DFT results

LDA run on NdO4P (P21/c) finished: formation energy = -3.34 eV/atom; vs experiment: formation enthalpy -1965 kJ/mol (monazite, powder, 298.15 K, high temperature drop solution calorimetry)
r2SCAN+rVV10, corrected for spin-orbit coupling run on In2Te3 (Imm2) finished: formation energy = -0.41 eV/atom; vs experiment: In2Te3 (F-43m): formation enthalpy -45.8 kcal/mol, or -0.397 eV/atom (298 K)
r2SCANh run on CuNb3O8 (P21/c) finished: formation energy = -2.59 eV/atom
r2SCAN run on Ru2Si2U (I4/mmm) finished: formation energy = -0.83 eV/atom
LAK run on EuSe2 (I4/mcm) finished: formation energy = -1.46 eV/atom
PET-MAD (a learned potential that was trained on r2SCAN), at its own relaxed structure and not DFT's run on B2 RuZr (Pm-3m) finished: formation energy = -0.73 eV/atom; vs experiment: formation enthalpy -150 kJ/mol (calorimetry)
PBE run on HoVO4 (I41/amd) finished: formation energy = -3.05 eV/atom
PBE+D3 run on B20 MnSi (P213) finished: formation energy = -0.59 eV/atom; vs experiment: formation enthalpy -58.62 kJ/mol
LDA run on In4Se3 (Pnnm) finished: formation energy = -0.40 eV/atom
revTPSS run on Ti3O5(OH)2 (C2/m) finished: formation energy = -2.45 eV/atom
optB88-vdW run on BiCu3S3 (P212121) finished: formation energy = -0.27 eV/atom; vs experiment: formation enthalpy -209.9 kJ/mol (powder, 298 K, EMF with solid electrolyte)
RPBE run on inyoite (CaB3O3(OH)5·4H2O) (remark: it relaxed far from the starting structure) finished: formation energy = -1.44 eV/atom
BLYP run on AuCdCsS2 (Cmme) finished: formation energy = -0.81 eV/atom
revPBE run on CdSc2S4 (Fd-3m) finished: formation energy = -1.53 eV/atom
optB88-vdW run on anglesite (O4PbS) finished: formation energy = -1.56 eV/atom; vs experiment: formation enthalpy -918.4 kJ/mol (BaSO4 type, 298 K)
LAK run on Ba2InSmTe5 (Cmc21) finished: formation energy = -1.48 eV/atom